Simulation summary

MgScGa (Pnma), (001) surface, 16.6 Å film | DFT-r2SCAN | theoretical E_gap: 0.0 eV
HfTiTa2Si2 (Fmm2) | PET-OMAD-S (machine-learned potential) | enthalpy of mixing ΔH_mix from the I4/mmm end members TiTaSi and HfTaSi: 9.337 meV atom⁻¹
trigonal Co7Ni2 (#162), neutral point defect V_Ni, 27 atoms per supercell | DFT-HSE06 (remark: doubtful: the cells may be in different spin or electronic states, so their differences needn't come from the stated change) | D(E) averaged from about 0.4 eV below to about 0.4 eV above EF: 0.266 states/eV per atom | spin polarization near the Fermi level: -36.89 % | total spin moment ms of the cell: 45.16 μB | maximum local spin moment: 2.144 μB
Mg2Ag2In (P4/mbm) | DFT-PBEsol (remark: doubtful) | D(E) averaged from about 0.4 eV below to about 0.4 eV above EF: 0.269 states/eV per atom
LaMoN2 (P4/mmm) | DFT-r2SCAN | theoretical E_gap: 0.0 eV
hexagonal Pt2Si3 (#194), point defect Rh_Pt, doped with 25% rhodium | DFT-r2SCAN | D(E) averaged from about 0.4 eV below to about 0.4 eV above EF: 0.256 states/eV per atom
Ta4TiC5 (Immm) | PET-OMat-S (machine-learned potential) | heat of formation: -0.7 eV/atom
monoclinic GeSb2SeTe3 (#6), point defect I_Se (3-fold site), 1/4 substitution | DFT-r2SCAN (remark: doubtful: it includes the strain energy of another functional's geometry) | substitution energy E_sub: 0.2 eV
trigonal Fe4Ir7Ni (#164) | DFT-PBEsol | length of lattice vector a: 2.661 Å | cell length c: 25.27 Å
triclinic YRuAl11 (#2), neutral point defect V_Al (next to 10 Al), 26-atom simulation cell, with respect to the elemental phases | DFT-HSE06 (remark: doubtful: it includes the strain energy of another functional's geometry) | defect formation energy: -0.3 eV
rhombohedral palladium monotelluride (#160) | DFT-PBEsol | V/N: 22 A^3/atom; vs measured: PdTe (P63/mmc): volume 21.17 Å³/atom (diffraction)
Cu3Au-type Ni3In | DFT (LDA) | D(E) averaged from about 0.4 eV below to about 0.4 eV above EF: 1.191 states/eV per atom | maximum local spin moment: 0.218 μB
hexagonal Ti2PtNiAl2 (#187), (11-20)-oriented surface, film 4.3 angstroms in thickness | r2SCAN+rVV10 | surface energy γ: 2.2 J/m²
trigonal Cu2HfP2 (#164), (11-20)-oriented surface, film 9.4 angstroms in thickness | vdW-DF2 (remark: doubtful: it includes the strain energy of another functional's geometry) | surface energy γ: 1.0 J/m²
tetragonal Y4Rh3Pd (#123), point defect Ni_Rh (site 3 of 3), 1/12 substitution | DFT-HSE06 | substitution energy E_sub: 1.5 eV
orthorhombic Sc2S2Te (#71), (010)-oriented surface, film 10.1 angstroms in thickness | DFT-HSE06 | CBM depth below vacuum: 3.9 eV
monoclinic Y2Ge3 (#12) | WC | D(E) averaged from about 0.4 eV below to about 0.4 eV above EF: 0.386 states/eV per atom
WSTe, point defect As_S in a sheet, 1/12 substitution | optPBE-vdW (remark: doubtful) | work function Φ: 5.2 eV
hexagonal Ru4Rh3 (#176) | DFT-PBEsol | lowest optical phonon frequency at Γ (imaginary shown as negative): 145.9 cm⁻¹
tetragonal RbBrF (#139) | DFT (LDA) | VRH shear modulus G: 11.57 GPa | Young's modulus E in the Hill approximation: 30.86 GPa | ν (Hill average): 0.334 | polycrystalline longitudinal elastic wave velocity vl: 3.323 km s⁻¹ | shear sound speed (polycrystalline): 1.659 km s⁻¹ | Debye temperature from elastic constants: 191.3 K
orthorhombic CaY2Au2CuIn3 (#38), (110)-oriented surface, film 5.4 angstroms in thickness | DFT-HSE06 | work function Φ: 3.5 eV
ZrGeSiN4 (I212121), Bi substituting for Ge, 1 in 4 | rev-vdW-DF2 (remark: doubtful) | theoretical width of the largest electronic gap close to EF: 0.567 eV
Hf3MoRu2 (P4/mmm) | DFT-HSE06 (remark: doubtful: it includes the strain energy of another functional's geometry) | heat of formation: -0.6 eV/atom
β-V2O5 (P21/m), Ir substituting for V (4-fold site), 1 in 8 | vdW-DF2 (remark: doubtful: it includes the strain energy of another functional's geometry) | substitution energy E_sub: 6.9 eV
hexagonal iridium monoboride (#194) | r2SCAN+rVV10 | D(E) averaged from about 0.4 eV below to about 0.4 eV above EF: 0.138 states/eV per atom
orthorhombic Ti5NbZn6 (#71) | DFT-PBEsol | heat of formation: -0.2 eV/atom
orthorhombic Ir4Cu3Ni (#42) | PET-OMat-S (machine-learned potential) | shear sound speed (polycrystalline): 2.317 km s⁻¹ | Debye temperature from elastic constants: 326.6 K
pseudobrookite-type aluminum titanate, point defect W_Ti, 1/6 substitution | DFT-PBEsol | substitution energy E_sub: 5.1 eV
tetragonal TiNi2Si2 (#129), (100)-oriented surface, film 7.1 angstroms in thickness | MACE-MPA-0 (machine-learned potential) | surface energy γ: 1.9 J/m²
Ag2F5 (P-1), Zn substituting for Ag (site 3 of 4), 1 in 8 | DFT-HSE06 | D(E) averaged from about 0.4 eV below to about 0.4 eV above EF: 0.097 states/eV per atom
tetragonal Nb3Au2 (#139), point defect Sn_Au, 1/10 substitution | DFT-HSE06 | substitution energy E_sub: 0.2 eV
tetragonal Y8Sn5Bi (#82), neutral point defect Bi_Y (site 1 of 2), 28 atoms per supercell | DFT-r2SCAN | average displacement of first-nearest-neighbor atoms away from the defect site: 0.022 Å | max. displacement of host atoms: 0.416 Å